Simulation summary

Cd3Hg3SeTe5 (space group Pmm2), neutral Cd vacancy (site 1 of 3), 24-atom cell; r2SCAN; calculated largest gap near EF 0.359 eV; calculated energy gap between occupied and unoccupied states 0.000 eV
Sc2S2Se (space group Immm), Br substituting for Se, 1 in 7; TASK; calculated largest gap near EF 2.186 eV; calculated energy gap between occupied and unoccupied states 0.000 eV
chalcopyrite-type silver iron sulfide, Cu-on-Ag substitution, 1 in every 16 substituted; r2SCAN+rVV10; calculated largest gap near EF 0.690 eV; calculated energy gap between occupied and unoccupied states 0.690 eV; vs experiment: AgFeS2 (I-42d): band gap = 0.88 eV (nanostructure, optical measurements on nanowire ensembles)
Ag₂HgSiS₄ (space group No. 31), Zn-on-Hg substitution, 1 in every 4 substituted; HSE06; calculated largest gap near EF 1.863 eV; calculated energy gap between occupied and unoccupied states 1.863 eV
Al3B2As5 (space group R3m); HSE06; calculated largest gap near EF 1.216 eV; calculated energy gap between occupied and unoccupied states 1.216 eV
Ga₃Al₄P₆As (space group No. 8), Si-on-Ga substitution (site 1 of 3), 1 in every 9 substituted; HSE06; calculated largest gap near EF 2.054 eV; calculated energy gap between occupied and unoccupied states 0.000 eV
vysotskite (PdS) (space group P42/m); B3PW91; calculated largest gap near EF 1.158 eV; calculated energy gap between occupied and unoccupied states 1.158 eV; vs experiment: band gap = 1.6 eV
Ge₄Si₃ (space group No. 8), Al-on-Ge substitution (site 6 of 8), 1 in every 24 substituted; vdW-DF-cx; calculated largest gap near EF 0.465 eV; calculated energy gap between occupied and unoccupied states 0.000 eV
Cu2CdSnTe4 (space group I-42m); vdW-DF2; calculated largest gap near EF 0.449 eV; calculated energy gap between occupied and unoccupied states 0.000 eV
hexagonal InGaO3 (space group P63/mmc); HSE06; calculated largest gap near EF 3.243 eV; calculated energy gap between occupied and unoccupied states 3.243 eV; vs experiment: InGaO3 (β-Ga2O3 type, C2/m): band gap = 3.3 eV (approximate)
LiCO₂ (space group No. 14), Si-on-C substitution, dopant: Si, 25%; PBEsol+D3(BJ); calculated largest gap near EF 2.748 eV; calculated energy gap between occupied and unoccupied states 2.748 eV
Cd₃ZnSe₂Te₂ (space group No. 6), neutral Te-site vacancy (next to 2 Cd and 2 Zn), calculated in a cell of 32 atoms; HSE06; calculated largest gap near EF 1.934 eV; calculated energy gap between occupied and unoccupied states 1.934 eV
InAl₃AsSb₃ (space group No. 6); HSE06; calculated largest gap near EF 0.841 eV; calculated energy gap between occupied and unoccupied states 0.841 eV
GaAl₃N₂P₂ (space group No. 156), B-on-Ga substitution, 1 in every 4 substituted; HISS; calculated largest gap near EF 1.160 eV; calculated energy gap between occupied and unoccupied states 1.160 eV
I (space group C2), neutral I vacancy (site 3 of 4), 24-atom cell; r2SCAN+D3(BJ); calculated largest gap near EF 1.104 eV; calculated energy gap between occupied and unoccupied states 0.000 eV; vs experiment: undoped I2 (orthorhombic): band gap = 1.3 eV (approximate value)
GaAl₃N₄ (space group No. 9), neutral Al-site vacancy (site 2 of 3), calculated in a cell of 32 atoms; r2SCAN+D4; calculated largest gap near EF 1.490 eV; calculated energy gap between occupied and unoccupied states 0.555 eV; vs experiment: Al0.75Ga0.25N (alloy, wurtzite, P63mc): band gap = 5.25 eV (film, 300 K, deep-UV photoluminescence)
Na₂CoSnO₄ (space group No. 10); HSE03; calculated largest gap near EF 2.612 eV; calculated energy gap between occupied and unoccupied states 2.612 eV; maximum spin magnetic moment on a single atom 2.693 Bohr magnetons
Cd₆HgS₄Se₃ (space group No. 160); LDA; calculated largest gap near EF 0.202 eV; calculated energy gap between occupied and unoccupied states 0.202 eV
Mg₃Ti₅BiO₁₅ (space group No. 1), distant pair; HSE06; calculated largest gap near EF 2.068 eV; calculated energy gap between occupied and unoccupied states 2.068 eV; pair association energy (negative favors association) -0.883 eV
BaTlO₆I (space group No. 149), neutral Tl self-interstitial, calculated in a cell of 27 atoms; HSE06; calculated largest gap near EF 0.925 eV; calculated energy gap between occupied and unoccupied states 0.925 eV; net spin magnetic moment per cell 1 Bohr magnetons; maximum spin magnetic moment on a single atom 0.219 Bohr magnetons
Na₂MnSnSe₄ (space group No. 81), neutral interstitial Cu atom, calculated in a cell of 32 atoms; PBEsol (remark: doubtful: the moment doesn't fit the electron count, so bands are partly filled on this k-mesh); calculated largest gap near EF 0.230 eV; calculated energy gap between occupied and unoccupied states 0.000 eV
Ga5Al3P8 (space group Pm), N substituting for P (site 1 of 8), 1 in 16; PBEsol; calculated largest gap near EF 0.409 eV; calculated energy gap between occupied and unoccupied states 0.409 eV
KBrF4 (space group I4/mcm); HSE06; calculated largest gap near EF 5.287 eV; calculated energy gap between occupied and unoccupied states 5.287 eV
LiCaAs (space group No. 129); PBEsol; calculated largest gap near EF 0.911 eV; calculated energy gap between occupied and unoccupied states 0.911 eV